Computed values

compound & symmetry & system & measured & functional & volume [Å³ per atom] \\
\hline
GeSb2Se2Te2 & I-4m2 & - & - & r²SCAN & 28 \\
HfTa$_{3}$C$_{2}$N$_{2}$ & P3m1 & uniaxial [0001] strain of -2.4% & - & SevenNet-l3i5 (machine-learned potential) & 12 \\
K$_{3}$Au$_{3}$Sb$_{2}$ & R-3m & - & volume = 29.83 Å³/atom (diffraction) & PBE & 32 \\
Pb2MnWO6 & R-3m & - & - & PBE+U & 14 \\
ordered Mg$_{0.5}$Zn$_{0.5}$S$_{0.75}$Se$_{0.25}$ & P3m1 & +1.6% biaxial strain parallel to (10-10) & - & PBEsol & 22 \\
cubic CaTiO3 & Pm-3m & - & CaTiO3 (Pnma): volume = 11.17 Å³/atom (diffraction) & MACE-MPA-0 (machine-learned potential) & 12 \\
ordered In$_{0.375}$Ga$_{0.5}$Al$_{0.125}$As & Pm & +1% biaxial strain parallel to (001) & - & PET-OMat-S (machine-learned potential) & 26 \\
TiMnB & Fmmm & - & - & PBEsol & 10 \\